DFT results

Q: What does GGA-PBEsol give for SnPbZrTiO6 (Imm2) ((001) biaxial strain, ε_∥ = +2.4%, ε_⊥ = 0) (remark: doubtful)?
A: The m_e* is 0.97 m₀.

Q: What does GGA-PBEsol give for Cr2AgTe4 (Fd-3m) ((001) in-plane biaxial strain of +1%)?
A: The density of electronic states g(E) within roughly 0.4 eV on either side of the Fermi level is 0.329 states/eV per atom, the spin polarisation in the vicinity of the Fermi level is 37.81 %, the largest on-site spin moment is 2.905 μ_B, the strain energy per atom is 1.002 meV/atom and the average in-plane stress (tensile positive) is 0.635 GPa.

Q: What does GGA-PBEsol give for Pb2SiSe4 (P21/c)?
A: The smallest first-neighbour distance of selenium is 2.280 Å and the longest Se bond length in the first coordination shell is 2.293 Å.

Task: estimate the r²SCAN result for ordered Sn0.5Ge0.5O2 (Cmmm) (uniaxial ε_[010] = +2.4%, ε_⊥ = 0).
Answer: calculated smallest valence-to-conduction band gap at the same k-point 1.577 eV

Task: estimate the PET-OMAD-S (machine-learned potential) result for BaPbTeSe (R3m).
Answer: average volume per atom 34.7 Å³ per atom

Task: estimate the GGA-PBEsol result for ordered In0.5Al0.5N (P4/mmm).
Answer: volumetric mass density 6.574 g/cm3, mean nearest-neighbor separation 2.205 Å, lattice parameter a 3.119 Å, c 4.410 Å and mean In-site bond distance (CN = 6) 2.205 Å

Task: estimate the optB88-vdW result for WRe3Se5Te3 (P3m1) (remark: doubtful: it includes the strain energy of another functional's geometry).
Answer: ΔE_f -0.04 eV per atom

Task: estimate the GGA-PBE result for wurtzite GaN ((0001) in-plane biaxial strain of +3%).
Answer: average volume per atom 12.3 Å³ per atom
Experimentally, unstrained GaN (P63mc) has a volume of 11.52 Å³/atom (diffraction).

Q: What does LDA give for Ti4ZnSnN2 (P-6m2) (+0.5% biaxial strain in the (0001) plane)?
A: The lattice parameter a is 3.034 Å, the c is 13.16 Å, the volumetric mass density is 6.388 g/cm3, the mean nearest-neighbor separation is 2.248 Å, the smallest first-neighbour distance of nitrogen is 2.052 Å and the longest N bond length in the first coordination shell is 2.078 Å.

Task: estimate the GGA-PBE result for Sn2CGe (R3m) ((0001) in-plane biaxial strain of +0.75%) (remark: doubtful).
Answer: Fermi velocity averaged over the Fermi surface 4.385 10⁵ m/s

Q: What does HSE give for ordered AlP0.8As0.2 (I-4)?
A: The calculated E_g is 2.25 eV.

Task: estimate the GGA-PBEsol result for InGaNAs (P3m1) (+2.4% uniaxial strain along [1-100]).
Answer: lattice parameter a 3.664 Å, c 6.572 Å, volumetric mass density 6.041 g/cm3, mean nearest-neighbor separation 2.230 Å, smallest first-neighbour distance of arsenic 2.511 Å and longest As bond length in the first coordination shell 2.552 Å

Task: estimate the vdW-DF result for erlichmanite (OsS2) (remark: doubtful).
Answer: density of electronic states g(E) within roughly 0.4 eV on either side of the Fermi level 0.077 states/eV per atom

Q: What does optB88-vdW give for a sheet of ZrSnSe4 (uniaxially strained in-plane by +2%, normal to a shortest lattice vector)?
A: The vacuum work function is 6.24 eV.

Task: estimate the MACE-MPA-0 (machine-learned potential) result for Zn5MnSe2Te4 (Cm).
Answer: average volume per atom 28.0 Å³ per atom

Q: What does GGA-PBE give for BeAl2CSi (P3m1) (P = 3 GPa)?
A: The density of electronic states g(E) within roughly 0.2 eV on either side of the Fermi level is 0.118 states/eV per atom.

Q: What does PET-OMat-S (machine-learned potential) give for PtNiSi (F-43m) (remark: doubtful: the cell is unstable against strain in DFT)?
A: The single-crystal elastic constant C11 is 163.2 GPa, the single-crystal elastic constant C12 is 175.3 GPa and the single-crystal elastic constant C44 is -35.01 GPa.

Task: estimate the HSE result for double perovskite Ba2ScNbO6 ((001) in-plane biaxial strain of -0.8%).
Answer: calculated E_g 4.23 eV

Q: What does AM05 give for Pb2ZrTiO6 (R3m)?
A: The E − E(I4mm) is -0.64 meV/atom.

Q: What does r2SCAN+D3(BJ) give for ordered MgS0.5Se0.5 (P-4m2) (uniaxial strain ε = -1.6% along [001])?
A: The strain energy per atom is 0.522 meV/atom and the uniaxial stress (tension positive) is -0.418 GPa.

Q: What does SevenNet-0 (machine-learned potential) give for BaSi2 (P6/mmm) (P = 1 GPa)?
A: The lowest q = 0 optical phonon frequency ν_opt (minus sign if imaginary) is -37.60 cm^-1.

Q: What does GGA-PBEsol give for cubic Mn3Ga (Fm-3m) (uniaxial strain ε = +4.5% along [110])?
A: The density of electronic states g(E) within roughly 0.2 eV on either side of the Fermi level is 0.839 states/eV per atom, the Fermi velocity averaged over the Fermi surface is 1.816 10⁵ m/s, the largest on-site spin moment is 2.582 μ_B, the strain energy per atom is 6.993 meV/atom and the uniaxial stress (tension positive) is 7.605 GPa.
Experimentally, unstrained Mn3Ga (I4/mmm) has an ordered moment of 2 μB (powder, for Mn, neutron diffraction).

Q: What does PBE+U give for Mn7PbO12 (Im-3)?
A: The lattice parameter a is 7.556 Å.

Q: What does SevenNet-0 (machine-learned potential) give for RhNiCuAl3 (Cmcm) (remark: doubtful: it relaxed to a cell whose proportions differ from the given one's by over 8%; without LO-TO splitting)?
A: The highest phonon wavenumber at q = 0 (without LO–TO splitting) is 364 cm^-1.